crystal & symmetry & system & method & remark & E_vac − E_VBM [eV] & lab value \\
\hline
hexagonal ZnSe & - & (101̄0) facet, 6.9 Å thick film & PBE+U & - & 5.87 & ZnSe (F-43m): ionisation energy 6.82 eV (vacuum-cleaved surface) \\
BN & P-6m2 & sheet, 3 layers & DFT (PBE) & - & 5.78 & - \\
InGaPSb & P3m1, trigonal & (112̄0) facet, 8.4 Å thick film & hybrid DFT (HSE06) & - & 5.34 & - \\
CdZnNCl & R3m, rhombohedral & (112̄0) facet, 5.2 Å thick film & DFT (PBEsol) & - & 5.03 & - \\
InGaAlAs₃ & P6₃mc, hexagonal & (101̄0) facet, 7.1 Å thick film & DFT (r2SCAN) & - & 5.13 & - \\
β-Ge3N4 & P63/m & (0001) surface, 7.7 Å film & DFT (LDA) & - & 6.21 & - \\
GeSi₅ & Imm2, orthorhombic & (100) facet, H-terminated 5.8 Å slab & DFT (PBE) & - & 4.70 & - \\
ScBiSSeTe & - & sheet & DFT (PBE) & doubtful & 5.46 & - \\
TeI & - & sheet & HSE03 & - & 5.93 & - \\
IrSbS & Pmn2₁, orthorhombic & (100) facet, 3.8 Å thick film & DFT (PBE) & - & 4.69 & - \\
Na₃PSe₄ & P4̄2₁c, tetragonal & (100) facet, 11.1 Å thick film & DFT (PBE) & - & 5.41 & - \\
K2NaAlF6 & Fm-3m & (110) surface, 8.6 Å film & r2SCAN+D3(BJ)-ATM & - & 7.91 & - \\
PbSnS₂ & P2₁/m, monoclinic & sheet, layer number N = 1 & rev-vdW-DF2 & doubtful & 4.87 & - \\
LuNbO4 & P2/c & (001) surface, 7.8 Å film & HSE06@PBE & - & 8.51 & - \\
BaSrF₄ & P4/nmm, tetragonal & (100) facet, 8.4 Å thick film & DFT (PBEsol) & - & 6.48 & - \\
CdTe & - & (110) film, approximately 12 Å thick & PBEsol+D3(BJ) & - & 5.31 & - \\
Sb₂Se₃ & Pnma, orthorhombic & sheet, 2-layer & DFT (r2SCAN) & - & 5.12 & Sb2Se3 (orthorhombic, Pbnm setting, Pnma): ionisation energy 5.13 eV ((100) face, XPS valence band edge and secondary electron cut-off) \\
Na₅Cl₃Br₂ & C2/m, monoclinic & (100) facet, 13.6 Å thick film & BLYP & - & 5.91 & - \\
In₂AlP₂Sb & Imm2, orthorhombic & (010) facet, 8.6 Å thick film & DFT (LDA) & - & 4.79 & - \\
Pb₄SnTe₅ & R3̄m, rhombohedral & (112̄0) facet, 4.5 Å thick film & DFT (r2SCAN) & - & 4.84 & - \\
tetragonal ZrO₂ & - & (100) facet, 5.4 Å thick film & DFT (PBEsol) & - & 4.76 & - \\
SnSSe & P6₃mc, hexagonal & sheet, 3-layer & PBEsol+D3(BJ) & doubtful & 6.29 & - \\
BaZnF4 & Cmc21 & (010) surface, 14.6 Å film & r2SCAN+D3(BJ)-ATM & - & 7.56 & - \\
Ge₂N₂O & Cmc2₁, orthorhombic & (110) facet, 4.9 Å thick film & vdW-DF-cx & - & 6.57 & - \\
PbSnI₄ & P2/m, monoclinic & sheet, layer number N = 1 & PBEsol+D3 & - & 5.97 & - \\
Na2BiSbO4 & C2 & (100) surface, 11.8 Å film & PBE+D3 & - & 5.45 & - \\
SnO & Pmn2₁, orthorhombic & sheet, layer number N = 1 & DFT (r2SCAN) & - & 5.69 & SnO (P4/nmm): ionisation energy 4.65 eV (film, p-type, measured in air, photoelectron spectroscopy in air) \\
stishovite (SiO₂) & - & (100) facet, 8.5 Å thick film & HSE06@PBE & - & 10.03 & SiO2 (amorphous): ionisation energy 9.4 eV \\
wurtzite MgTe & P6₃mc, hexagonal & (112̄0) facet, 6.8 Å thick film & HSE06@PBE & - & 6.27 & - \\
GaAlP₂ & P3m1, trigonal & (112̄0) facet, 5.7 Å thick film & DFT (PBEsol) & - & 5.74 & - \\
scheelite-type SrMoO₄ & - & (001) facet, 12.2 Å thick film & HSE06@PBE & - & 8.39 & - \\
SnSb₂Te₄ & R3̄m, rhombohedral & sheet, 2-layer & SCAN & - & 4.74 & - \\